tetragonal AuNb2 (space group P4/nmm) by r²SCAN -> volume 17.8 Å3/atom
Mg3NbSbO8 (space group R3m) by PBEsol (remark: doubtful: two programs disagree under PBEsol) -> birefringence Δn (ne − no) 0.057
trigonal Al2HfSc3C2 (space group P3m1) by mBEEF -> density of states within about 0.2 eV of the Fermi energy 0.439 states/eV per atom
tetragonal Zn2LaP2 (space group I4/mmm) by HSE06 -> elastic stiffness c33 144.8 GPa, elastic stiffness c44 29.77 GPa, VRH Poisson's ratio 0.272, polycrystalline P-wave velocity 4.901 km s⁻¹, aggregate shear-wave velocity VS 2.742 km s⁻¹, Debye temperature from elastic wave velocities 341.5 K
orthorhombic ordered Ga0.75Al0.25P0.25As0.75 (space group Pmm2), +0.5% biaxial strain in the (001) plane by PBEsol (remark: doubtful) -> total (electronic + ionic) dielectric constant 14.0
orthorhombic tridymite (SiO2) (space group C2221), -2% biaxial strain in the (100) plane by non-SCC DFTB (tight binding) -> E_strain 3.329 meV per atom, mean in-plane stress (negative in compression) -1.983 GPa
rhombohedral Al4InN4As (space group R3m) by PET-OMat-S (machine-learned potential) -> formation enthalpy -0.70 eV atom⁻¹
NbPtGe (space group P21/m) by PET-OMat-S (machine-learned potential) -> modulus of rigidity (Hill average) 53.40 GPa, modulus of elasticity (Hill average) 144.4 GPa, VRH Poisson's ratio 0.352, polycrystalline P-wave velocity 4.407 km s⁻¹, aggregate shear-wave velocity VS 2.105 km s⁻¹, Debye temperature from elastic wave velocities 276.5 K
Tl2Ga2STe3 (space group P3m1) by HSE06+D3(BJ) -> theoretical bandgap energy 0.27 eV
monoclinic ordered In0.25Ga0.75Sb (space group Cm) by HISS -> electron effective mass 0.05 m₀
cubic Hf3N4 (space group I-43d) by HSE06 -> theoretical bandgap energy 1.95 eV; vs observed: band gap = 1.8 eV (cubic Th3P4 type, nearly direct; spectroscopy combined with theory, soft X-ray spectroscopy)
trigonal Al2Mg2S3Te2 (space group P-3m1), -2.4% biaxial strain in the (0001) plane, other dimensions held by r2SCAN+D3(BJ) -> E_strain 11.31 meV per atom, mean in-plane stress (negative in compression) -3.333 GPa
tetragonal Ga2CuIr2CoTi2 (space group P-4m2) by r²SCAN -> formation enthalpy -0.65 eV atom⁻¹
monoclinic Sn2CdBeSbAs3 (space group Cm), -2.4% biaxial strain in the (001) plane by HISS -> theoretical bandgap energy 0.44 eV
tetragonal NiIrY2B2N2 (space group P-4m2) by PBEsol (remark: without LO-TO splitting) -> highest phonon wavenumber at q = 0 (without LO–TO splitting) 1003 cm-1
trigonal Bi2O2S (space group P-3m1), -2% biaxial strain in the (0001) plane by PET-OMat-S (machine-learned potential) -> min. optical phonon freq. at Γ (imag. as negative) 68.43 cm-1
trigonal ordered MgS0.5Te0.5 (space group P3m1) by CHGNet 0.3.0 (machine-learned potential) -> min. optical phonon freq. at Γ (imag. as negative) 22.12 cm-1
trigonal RhCdTlBr6 (space group P312) by PBEsol -> elastic stiffness c13 13.88 GPa, elastic stiffness c33 18.09 GPa, elastic stiffness c44 8.44 GPa, VRH Poisson's ratio 0.338, polycrystalline P-wave velocity 2.339 km s⁻¹, aggregate shear-wave velocity VS 1.157 km s⁻¹
tetragonal Al2GaN3 (space group I-4m2), at 6 GPa by HSE06+BSE -> n(589 nm) with excitonic effects 2.307; vs observed: Al2GaN3 (alloy, P63mc): refractive index = 2.174 (film, in the basal plane, prism coupling at 632.8 nm)
monoclinic ordered Cs2PtSTe0.5Se0.5 (space group Cm) by HSE06 -> theoretical bandgap energy 2.09 eV
monoclinic Ta2LuLaO8 (space group C2) by SevenNet-l3i5 (machine-learned potential) -> bulk modulus 141 GPa
tetragonal MgCN2 (space group I-42d) by r²SCAN -> relative energy E_rel (reference: P63/mmc structure) 92.94 meV per atom
trigonal InScYN3 (space group P3m1), -2.25% biaxial strain in the (10-10) plane by r²SCAN -> cell parameter along the c axis 7.839 Å, ρ 6.430 g/cm³, average nearest-neighbor distance ⟨dNN⟩ 2.281 Å, distance from indium to the closest atom in its first coordination shell 2.292 Å, maximum distance from In to its first-shell neighbors 2.401 Å, strain perpendicular to the (10-10) plane 1.430 %
monoclinic Hg2OS (space group Cm) by HSE06 -> formation enthalpy -0.15 eV atom⁻¹
rhombohedral BaSbO3 (space group R-3) by HISS -> theoretical bandgap energy 2.21 eV; vs observed: BaSbO3 (breathing-distorted cubic perovskite, Fm-3m): smallest direct gap = 2.54 eV (powder, 300 K, diffuse reflectance spectroscopy)
rhombohedral Al3ZnSc2 (space group R-3m) by r²SCAN -> density of states within about 0.2 eV of the Fermi energy 0.672 states/eV per atom, intraband plasma frequency ωp (isotropic average) 4.488 eV, unscreened plasma frequency along c 4.723 eV, direction-averaged ρλ 11.78 10⁻¹⁶ Ω m², (ρλ)_ab 13.11 10⁻¹⁶ Ω m², ρ0λ along c 9.791 10⁻¹⁶ Ω m²
trigonal MgRaPH (space group P3m1), +1% biaxial strain in the (0001) plane, other dimensions held by PBEsol (remark: doubtful: two programs disagree under PBEsol) -> birefringence Δn (ne − no) -0.093
cubic GaRh3 (space group Pm-3m) by PBEsol -> min. optical phonon freq. at Γ (imag. as negative) 144.6 cm-1, electron-phonon coupling strength λ 0.671, electronic mean free path at T = 300 K 2.994 nm
monoclinic ordered Mg0.25Zn0.75Se0.25Te0.5S0.25 (space group Pm) by r2SCAN+rVV10 -> electron effective mass 0.15 m₀
tetragonal Pb2Rh (space group I4/mcm), on the lattice of RhSn2 by HISS -> theoretical bandgap energy 0.00 eV; vs observed: unstrained Pb2Rh (C16, I4/mcm): band gap = 0 eV (a metal, no gap)
monoclinic Hf3S5Se (space group Cm) by TASK -> reciprocal of the direction-averaged inverse hole effective mass 0.538 m₀
Ni5GeSi (space group P4/mmm) by PET-OMat-S (machine-learned potential) -> min. optical phonon freq. at Γ (imag. as negative) 134.7 cm-1